{"compound": "Mg2HgSeTe2", "space_group": "I-4m2", "system": "+1.2% biaxial strain in the (001) plane", "method": "HSE06@PBE", "calculated direct band gap [eV]": 1.585}
{"compound": "InAl2N3 (indium aluminum nitride)", "space_group": "Cm, no. 8", "method": "DFT (r2SCAN)", "calculated direct band gap [eV]": 2.133}
{"compound": "InGaAl2N4", "space_group": "P3m1", "method": "HSE06@PBE", "calculated direct band gap [eV]": 2.279}
{"compound": "LiPS3", "space_group": "C2/m, no. 12", "method": "hybrid DFT (HSE06)", "calculated direct band gap [eV]": 3.190}
{"compound": "Ca2In2O5 (calcium indium oxide)", "space_group": "Ima2, no. 46", "method": "DFT-PBE", "calculated direct band gap [eV]": 0.995}
{"compound": "wurtzite aluminium antimonide", "space_group": "P63mc, no. 186", "system": "+1.5% biaxial strain in the (0001) plane, other dimensions held", "measured": "unstrained AlSb (F-43m): smallest direct gap = 2.3 eV", "method": "GW (G0W0@LDA)", "calculated direct band gap [eV]": 1.154}
{"compound": "InI (indium monoiodide)", "space_group": "Cmcm, no. 63", "system": "+1.6% uniaxial strain along [010]", "method": "DFT (LDA)", "calculated direct band gap [eV]": 1.276}
{"compound": "ordered Ba0.5Ca0.5Cd2Sb2", "space_group": "P2/m, no. 10", "method": "DFT (r2SCAN)", "calculated direct band gap [eV]": 0.330}
{"compound": "cubic rubidium triiodoplumbate", "space_group": "Pm-3m, no. 221", "system": "on the lattice of CsPbI3", "method": "DFT-PBEsol", "calculated direct band gap [eV]": 1.149}
{"compound": "ordered MoS0.5Se1.5", "space_group": "P3m1, no. 156", "method": "HSE06@PBE", "calculated direct band gap [eV]": 1.731}
{"compound": "B1 muriate of potash", "system": "at 8 GPa", "measured": "KCl (Fm-3m) at ambient pressure: band gap = 8.7 eV", "method": "GW (G0W0@PBE)", "calculated direct band gap [eV]": 8.881}
{"compound": "beta-NaFeO2-type magnesium silicon nitride", "measured": "MgSiN2 (Pna21): smallest direct gap = 6.35 eV (film, optical transmittance)", "method": "PBE0", "calculated direct band gap [eV]": 6.716}